Formula & Functional & Mean atomic volume [Å³ per atom] & observed \\
\hline
fct FePt & r²SCAN & 14.0 & volume 13.70 Å³/atom (diffraction) \\